## Cd$_{2}$HgSe$_{3}$ (space group Imm2, No. 44), lithium on the mercury site (LiHg), 1/5 substitution
TASK results
calculated largest energy gap near the Fermi level: 1.478 eV
calculated ε(lowest unoccupied) − ε(highest occupied): 0.000 eV

## SrRuTeO$_{6}$ (space group P312, No. 149), neutral interstitial tellurium (Te$_{\mathrm{i}}$), calculated in a cell of 27 atoms
HSE results
calculated largest energy gap near the Fermi level: 1.206 eV
calculated ε(lowest unoccupied) − ε(highest occupied): 1.206 eV
total magnetization of the cell: 4 μ_B
maximum site-projected spin moment: 1.282 μ_B

## Ba2MgBi2 (space group C2/c), In substituting for Mg, 1 in 6
HSE results
calculated largest energy gap near the Fermi level: 0.700 eV
calculated ε(lowest unoccupied) − ε(highest occupied): 0.000 eV

## scheelite calcium tungsten oxide, manganese on the calcium site (MnCa), doped with 12.5% manganese
DD-PBE0 results
calculated largest energy gap near the Fermi level: 6.570 eV
calculated ε(lowest unoccupied) − ε(highest occupied): 6.570 eV
total magnetization of the cell: 5 μ_B
maximum site-projected spin moment: 4.619 μ_B

## Cd$_{4}$ZnSSe$_{4}$ (space group R3m, No. 160), neutral sulfur on the selenium site (SSe) (site 1 of 4), calculated in a cell of 30 atoms
HSE results
calculated largest energy gap near the Fermi level: 1.609 eV
calculated ε(lowest unoccupied) − ε(highest occupied): 1.609 eV

## Ga7P6As (space group Cm)
optPBE-vdW results
calculated largest energy gap near the Fermi level: 1.209 eV
calculated ε(lowest unoccupied) − ε(highest occupied): 1.209 eV

## Hf$_{3}$S$_{5}$Te (space group P31m, No. 157), neutral tellurium on the sulfur site (TeS) (site 1 of 2), calculated in a cell of 27 atoms
DD-RSH-CAM results
calculated largest energy gap near the Fermi level: 1.163 eV
calculated ε(lowest unoccupied) − ε(highest occupied): 1.163 eV

## TlCoB$_{2}$O$_{6}$ (space group R$\bar{3}$, No. 148), rhodium on the cobalt site (RhCo), 1/4 substitution
HSE results
calculated largest energy gap near the Fermi level: 3.025 eV
calculated ε(lowest unoccupied) − ε(highest occupied): 3.025 eV

## barium bismuthate (space group R3, No. 146), germanium on the bismuth site (GeBi) (site 2 of 2), 1/8 substitution
HSE results
calculated largest energy gap near the Fermi level: 1.271 eV
calculated ε(lowest unoccupied) − ε(highest occupied): 1.159 eV
total magnetization of the cell: 1 μ_B
maximum site-projected spin moment: 0.142 μ_B

## SnTiO$_{3}$ (space group P$\bar{1}$, No. 2), lead on the tin site (PbSn), 1/6 substitution
HSE results
calculated largest energy gap near the Fermi level: 3.453 eV
calculated ε(lowest unoccupied) − ε(highest occupied): 3.453 eV
experimental value: undoped SnTiO3 (R-3): band gap = 1.82 eV (powder, diffuse reflectance)

## Cu2GaAlS2Se2 (space group C2), Pd substituting for Cu (site 2 of 2), 1 in 10
WC results
calculated largest energy gap near the Fermi level: 0.764 eV
calculated ε(lowest unoccupied) − ε(highest occupied): 0.082 eV

## TiSi$_{6}$C$_{7}$ (space group Imm2, No. 44), germanium on the silicon site (GeSi) (site 1 of 3), doped with 8.33% germanium
HISS results
calculated largest energy gap near the Fermi level: 2.373 eV
calculated ε(lowest unoccupied) − ε(highest occupied): 2.373 eV

## CaLaCuSSe2 (space group Cmcm), neutral S vacancy, 36-atom cell
HISS+SOC results
calculated largest energy gap near the Fermi level: 1.028 eV
calculated ε(lowest unoccupied) − ε(highest occupied): 0.865 eV

## CdCl2, neutral Cd vacancy in a sheet, 36-atom cell
r²SCAN results
calculated largest energy gap near the Fermi level: 4.582 eV
calculated ε(lowest unoccupied) − ε(highest occupied): 0.049 eV

## In$_{2}$GaAlAs$_{4}$ (space group Pm, No. 6)
HSE results
calculated largest energy gap near the Fermi level: 0.854 eV
calculated ε(lowest unoccupied) − ε(highest occupied): 0.854 eV

## In$_{2}$GaAl$_{4}$As$_{7}$ (space group R3m, No. 160), neutral interstitial gallium (Ga$_{\mathrm{i}}$), calculated in a cell of 42 atoms
OFR2 results
calculated largest energy gap near the Fermi level: 0.646 eV
calculated ε(lowest unoccupied) − ε(highest occupied): 0.000 eV

## titanium trisulfide (space group P2$_{1}$/m, No. 11), cobalt on the titanium site (CoTi), doped with 25% cobalt
HISS results
calculated largest energy gap near the Fermi level: 0.765 eV
calculated ε(lowest unoccupied) − ε(highest occupied): 0.765 eV
total magnetization of the cell: 1 μ_B
maximum site-projected spin moment: 1.762 μ_B
experimental value: undoped TiS3 (P21/m): band gap = 1.3 eV

## tetradymite-type Bi2Te2Se (space group R-3m)
SCAN+rVV10 results
calculated largest energy gap near the Fermi level: 0.296 eV
calculated ε(lowest unoccupied) − ε(highest occupied): 0.296 eV
experimental value: band gap = 0.3 eV (n-type)

## orthorhombic beryllium silicon nitride, germanium on the silicon site (GeSi), 1/8 substitution
DD-RSH-CAM results
calculated largest energy gap near the Fermi level: 7.575 eV
calculated ε(lowest unoccupied) − ε(highest occupied): 7.575 eV

## Pb4S3Te (space group Cm)
HSE results
calculated largest energy gap near the Fermi level: 0.821 eV
calculated ε(lowest unoccupied) − ε(highest occupied): 0.821 eV

## BaBi2F12 (space group P-1), neutral F vacancy (site 5 of 6), 30-atom cell
SCAN0 results
remark: doubtful: a label or description may not fit the structure that was computed
calculated largest energy gap near the Fermi level: 3.485 eV
calculated ε(lowest unoccupied) − ε(highest occupied): 2.775 eV

## La$_{2}$FeAlO$_{6}$ (space group C2/m, No. 12)
DD-RSH-CAM results
remark: not the ground state
calculated largest energy gap near the Fermi level: 5.781 eV
calculated ε(lowest unoccupied) − ε(highest occupied): 5.781 eV
maximum site-projected spin moment: 4.367 μ_B

## TiSi2-type RuAl$_{2}$, indium on the aluminum site (InAl), 1/32 substitution
HISS results
calculated largest energy gap near the Fermi level: 0.721 eV
calculated ε(lowest unoccupied) − ε(highest occupied): 0.721 eV
experimental value: undoped RuAl2 (Fddd): band gap = 0.3 eV (polycrystal, 95% dense, Arrhenius fit of resistivity above 500 K)

## BaAl2Te4 (space group P4/nbm), Rb substituting for Ba, 1 in 4
r²SCAN results
calculated largest energy gap near the Fermi level: 2.044 eV
calculated ε(lowest unoccupied) − ε(highest occupied): 0.000 eV

## Mg$_{3}$ZnSi$_{2}$O$_{8}$ (space group R$\bar{3}$m, No. 166), sulfur on the oxygen site (SO) (3-fold site), 1/16 substitution
HSE results
calculated largest energy gap near the Fermi level: 3.640 eV
calculated ε(lowest unoccupied) − ε(highest occupied): 3.640 eV

## RbScCr2O8 (space group C2/m), neutral Li interstitial, 36-atom cell
DD-RSH-CAM results
remark: doubtful
calculated largest energy gap near the Fermi level: 5.374 eV

## BaHfAs2O8 (space group P-3)
GGA-PBEsol results
calculated largest energy gap near the Fermi level: 3.917 eV
calculated ε(lowest unoccupied) − ε(highest occupied): 3.917 eV

## calcium molybdate (space group C2/m, No. 12), tungsten on the molybdenum site (WMo) (site 1 of 2), doped with 25% tungsten
HSE results
calculated largest energy gap near the Fermi level: 5.724 eV
calculated ε(lowest unoccupied) − ε(highest occupied): 5.724 eV
experimental value: undoped CaMoO4 (I41/a): band gap = 3.87 eV (powder, optical band gap)

## In$_{4}$Ga$_{3}$As$_{7}$ (space group Cm, No. 8), mercury on the indium site (HgIn) (site 3 of 4), 1/12 substitution
HSE results
calculated largest energy gap near the Fermi level: 0.360 eV
calculated ε(lowest unoccupied) − ε(highest occupied): 0.000 eV

## KCu2NbSe4 (space group Pm), Te substituting for Se (next to 1 Cu and 1 Nb), 1 in 16
HSE results
calculated largest energy gap near the Fermi level: 2.270 eV
calculated ε(lowest unoccupied) − ε(highest occupied): 2.270 eV

## BaAu$_{2}$O$_{2}$ (space group I4$_{1}$/amd, No. 141), neutral oxygen vacancy (VO), calculated in a cell of 30 atoms
r²SCAN results
calculated largest energy gap near the Fermi level: 2.053 eV
calculated ε(lowest unoccupied) − ε(highest occupied): 2.053 eV

## monoclinic FeAsO4 (space group P21/c)
HSE results
remark: not the ground state
calculated largest energy gap near the Fermi level: 3.739 eV
calculated ε(lowest unoccupied) − ε(highest occupied): 3.739 eV
maximum site-projected spin moment: 4.096 μ_B
experimental value: ordered moment = 4.01 μB (for Fe, 4.2 K, time-of-flight neutron powder diffraction)